Simulation summary

Mg$_{2}$RhAlIn$_{2}$ [C2/m] by PET-MAD-S 1.6 (machine-learned potential) → volume 19.4 Å³ per atom
In$_{4}$GaPAs$_{4}$ [Imm2], -0.8% uniaxial strain along [010] by PET-OMat-S (machine-learned potential) → volume 27.7 Å³ per atom
Ba$_{2}$YZrO$_{6}$ [C2/m], -2.4% biaxial strain in the (001) plane by PBEsol → volume 15.1 Å³ per atom
WMoPt$_{4}$ [P4/mmm] by LDA → volume 14.7 Å³ per atom
LaAu4Ag2 [I4/mmm] by SG4 → volume 19.4 Å³ per atom
CdPbGeO$_{4}$ [Pmc2$_{1}$], -0.8% biaxial strain in the (100) plane by MACE-MPA-0 (machine-learned potential) → volume 14.5 Å³ per atom
Zn4Se3Te [Pmm2] by LDA → volume 22.1 Å³ per atom
K2Te [Fm-3m] by r2SCAN-L → volume 44.8 Å³ per atom [measured: volume 46.50 Å³/atom (diffraction)]
La2Ag3AuSi4 [C222], at 4.5 GPa by r2SCAN → volume 18.9 Å³ per atom
CuAsSe [P$\bar{3}$m1] by r2SCAN → volume 21.5 Å³ per atom [measured: CuAsSe (Pbcn): volume 21.29 Å³/atom (diffraction)]
YbAg$_{2}$Si$_{2}$ [Fmmm] by PET-OMat-S (machine-learned potential) → volume 18.3 Å³ per atom
SrMgCo$_{2}$Si$_{2}$ [P$\bar{3}$m1] by PET-OMat-S (machine-learned potential) → volume 17.4 Å³ per atom
Co$_{2}$MnFe [P4/mmm] by PBEsol → volume 11.1 Å³ per atom
Mn$_{3}$Ru [Pm$\bar{3}$m] by PBEsol (remark: doubtful) → volume 11.2 Å³ per atom
Nb4Rh [I4/m] by PBEsol → volume 16.7 Å³ per atom
K3H3Br2ClI3 [P1] by PBEsol (remark: doubtful) → volume 36.8 Å³ per atom
In$_{2}$AlNP$_{2}$ [I$\bar{4}$m2] by r2SCAN+SOC → volume 20.3 Å³ per atom
Hf$_{2}$W$_{3}$Mn [R$\bar{3}$m] by optPBE-vdW → volume 17.4 Å³ per atom
B2NP [Pmn21], -0.75% uniaxial strain along [010] by r2SCAN → volume 8.6 Å³ per atom
LaAg$_{2}$Al$_{2}$ [I4/mmm], +1.5% biaxial strain in the (110) plane by HSE06 → volume 22.0 Å³ per atom
AgNbO3 [P4mm] by r2SCAN → volume 12.5 Å³ per atom [measured: AgNbO3 (Pbcm): volume 12.15 Å³/atom (292 K, diffraction)]
La$_{3}$Tl$_{3}$S$_{3}$TeSe$_{2}$ [Cm] by r2SCAN+SOC → volume 31.9 Å³ per atom
BaScSiF [P4/nmm], -0.75% biaxial strain in the (100) plane by PBEsol → volume 24.0 Å³ per atom
RuIn$_{3}$ [P4$_{2}$/mnm] by PET-OMat-S (machine-learned potential) → volume 23.1 Å³ per atom